* sulvanite VCu3S4: r²SCANh (remark: the highest of several) long-wavelength LO phonon frequency ω_LO 471 cm^-1
* copper tin sulfide (Cu2SnS3) (No. 9): B3LYP computed E_g^dir 0.91 eV
* scheelite-type MoBaO4 (No. 88): HSEsol (remark: of the electrons alone, at long wavelengths) refractive index n 1.82, n_max − n_min 0.00672
* β-PbF2: rVV10 bulk modulus B_0 74 GPa [observed: bulk modulus 63 GPa (at 296 K, from adiabatic elastic data)]
* otavite (CdCO3): HSE06+D3 unit cell dimension a 4.932 Å, cell parameter along the c axis 16.231 Å [observed: a = 4.92, c = 16.296 Å (X-ray powder diffraction)]
* marcasite-type RuAs2, at the r²SCAN equilibrium geometry: G₀W₀@r²SCAN, plus r²SCAN's shift by spin-orbit coupling computed E_g^dir 1.11 eV
* wurtzite CdS (P63mc): vdW-DF2 unit cell dimension a 4.293 Å, cell parameter along the c axis 7.006 Å [observed: a = 4.136, c = 6.713 Å (hexagonal)]
* Ba2NiWO6 (Fm-3m): B3LYP unit cell dimension a 8.162 Å [observed: a = 8.075 Å (polycrystal, powder X-ray diffraction)]
* K2Mo3O10 (C2/c): HSE06+D3 (remark: of the electrons alone, at long wavelengths) refractive index n 1.75, n_max − n_min 0.0772
* marcasite-type RuP2: optB88-vdW ΔE_f -0.60 eV atom⁻¹
* Ni2TiIn (Fm-3m): HSE06 total magnetic moment per atom 0.18 Bohr magnetons per atom
* C14 Laves phase Cr2Ti: vdW-DF2 total magnetic moment per atom 0.00 Bohr magnetons per atom